Formula	Space group	Case	experimental value	Method	Remark	Result
La11Au12AlBi16	P1	-	-	HSEsol	-	calculated energy band gap 0.20 eV
monoclinic CdSb2Se4	No. 12	gap: HSE06, wavelength: 589, thickness: 500	-	r2SCAN with independent particles and HSE06's gap, where absorption reaches 1 per μm	by direct transitions alone, 0.27 eV above the indirect gap	optical absorption edge taken at α = 1 μm⁻¹ 1.69 eV
monoclinic manganese(II) metavanadate	-	-	-	r2SCAN+U	the magnetic order is undecided	maximum local magnetic moment 4.10 μ_B; magnetization 0.57 T; energy gain of the FM state over the most stable alternative spin configuration 0.0 meV per magnetic atom
hexagonal Al3BC3	No. 194	(10-10) facet	-	the study of adsorption in HSE06+D4 (starting from r2SCAN's structures)	-	energy change on hydrogen adsorption using the HSE06 hybrid functional with Grimme's D4 dispersion -0.06 eV
orthorhombic La2Al2Ge	No. 63	-	-	r²SCAN	the magnetic order is undecided	magnetic moment per atom 0.11 μB per atom
orthorhombic La2MgO2Se2	No. 72	-	-	r²SCAN	-	theoretical density 5.26 g/cc; formation energy ΔEcp relative to the most competing phases 87 meV atom⁻¹; cohesive energy 5.72 eV per atom
trigonal Tl2SnAs2Se6	No. 147	(0001) facet	-	band alignment in G0W0 (on r2SCAN's bands)	-	E_vac − E_VBM at the G0W0 level 5.55 eV; EA (G0W0, most stable surface) 4.42 eV
CsCl-type ScZn	-	-	formation enthalpy = -83 kJ/mol (298 K, high-temperature direct synthesis calorimetry)	r2SCAN+rVV10	-	ΔHf -0.41 eV per atom
In2WO6	P212121	interstitial Fe	-	r2SCAN, against HSE06's band edges	-	depth of the deepest CTL from the closest band edge 1.80 eV
orthorhombic TiGe	No. 62	nonmagnetic calculation	-	r²SCAN	-	ΔHf -0.63 eV per atom
monoclinic Ag8In8NTe15	No. 5	-	-	r²SCAN	-	ΔHf -0.28 eV per atom
PbFCl-type lanthanum fluoroselenide	-	-	-	r²SCAN	-	theoretical density 6.35 g/cc; formation energy ΔEcp relative to the most competing phases 8 meV atom⁻¹; cohesive energy 5.78 eV per atom
triclinic Ag7Cd4NiGe4S16	No. 1	-	-	r2SCANh	-	volume per atom 22.5 Å³ per atom
tetragonal Be2GeSiN4	No. 82	-	-	r²SCAN	-	ΔHf -1.06 eV per atom
rhombohedral CsNiAsO4	No. 148	(0001) facet	-	r²SCAN	-	E_vac − E_VBM 3.17 eV
La5Ga2Bi	I4/mcm	-	-	r2SCAN+rVV10	-	K0 44 GPa
tetragonal MgRuGa	No. 107	-	-	r²SCAN	-	volume per atom 15.3 Å³ per atom
tetragonal Rb3Ca2F7	No. 139	-	-	r²SCAN	-	theoretical density 3.46 g/cc; formation energy ΔEcp relative to the most competing phases 4 meV atom⁻¹; cohesive energy 4.62 eV per atom
triclinic AgCu15Zn8Si8S32	No. 1	-	-	r2SCANh	-	magnetic moment per atom 0.00 μB per atom
AlMo4Se8	F-43m	-	-	r²SCAN	the magnetic order is undecided	magnetic moment per atom 0.08 μB per atom
orthorhombic V5GaC2	No. 71	-	-	r²SCAN	-	magnetic moment per atom 0.00 μB per atom
CoCu	R-3m	(02-21) surface	-	r²SCAN	-	vacuum work function 4.61 eV
Ge3N4	P31c	-	-	HSE	-	volume per atom 12.4 Å³ per atom
monoclinic Ba2Nb2O7	No. 12	-	-	HSE	-	ΔHf -2.96 eV per atom